Tl2ZnNiF6 [P4/mmm] was studied in r²SCAN+U, where its maximum local moment m_max equals 1.76 Bohr magnetons, its magnetization equals 0.00 T and its E(lowest non-FM order) − E(FM) equals -22 meV per magnetic atom. Within r²SCAN+U, CsMnF4 [#127] is found to have a maximum local moment m_max of 3.30 Bohr magnetons, a magnetization of 0.46 T and an E(lowest non-FM order) − E(FM) of 0.0 meV per magnetic atom. In the lab, CsMnF4 (P4/n) shows an ordered moment of 4 μB (for Mn, 2.2 K, neutron powder diffraction). CaSnSiO5 [C2/c] was studied in PBE, where its E_f equals -2.5 eV/atom. Within r2SCAN, SrRh2Sb2 [P4/nmm] (remark: the magnetic order is undecided) is found to have a maximum local moment m_max of 0.31 Bohr magnetons, a magnetization of 0.00 T, a magnitude of the spin polarisation of the Fermi-level density of states of 0.0 % and an E(lowest non-FM order) − E(FM) of -1 meV per magnetic atom. Ti5Be2B4 [Immm] was studied in r2SCAN, where its shear modulus μ equals 155 GPa and its modulus of elasticity equals 357 GPa. Within HSE06, NaCuNb2S4 [P3m1] is found to have a computed energy band gap of 0.5 eV. NaEuSe2 [#166] was studied in r2SCAN, where its density ρ equals 5.12 g cm⁻³, its E_compound − E_competing phases equals 44 meV per atom, its E_coh per atom equals 3.78 eV/atom and its DOS at the Fermi level equals 0.69 per eV per atom. LiMgSbO4 [#13] was studied in PBE, where its density ρ equals 4.46 g cm⁻³, its E_compound − E_competing phases equals 23 meV per atom and its E_coh per atom equals 4.54 eV/atom. Within r²SCAN+U, Li2V5O12 [#1] is found to have a maximum local moment m_max of 0.77 Bohr magnetons, a magnetization of 0.00 T and an E(lowest non-FM order) − E(FM) of -1 meV per magnetic atom. Mn3SbTe2 [#194] was studied in r2SCAN, where its maximum local moment m_max equals 4.31 Bohr magnetons, its magnetization equals 0.33 T, its magnitude of the spin polarisation of the Fermi-level density of states equals 83 % and its E(lowest non-FM order) − E(FM) equals -73 meV per magnetic atom. Within r2SCAN, EuVO2N [#123] is found to have a magnetization M of 1.3 Bohr magnetons per atom. Within r2SCAN, LaRu2Ga2 [#139] is found to have an E_f of -0.5 eV/atom. Within r²SCAN+U with independent particles and HSE06's gap, where absorption reaches 1 per μm, Pb2ZrVO6 [I4mm] (gap: HSE06, wavelength: 589, thickness: 500) (remark: by direct transitions alone, 0.16 eV above the indirect gap) is found to have a photon energy at α = 1 × 10⁴ cm⁻¹ of 3.32 eV. Na2TiSbO5F [#7] was studied in r2SCAN, where its E_f equals -2.4 eV/atom. Within r2SCAN, Y13Rh4Sb9Te4 [R3] is found to have an E_f of -1.3 eV/atom. Y4MgH6 [I4/mmm] (species: Mg, start: crystal) was studied in r2SCAN, where its weight loss as magnesium in the first decomposition step equals 6.3 %.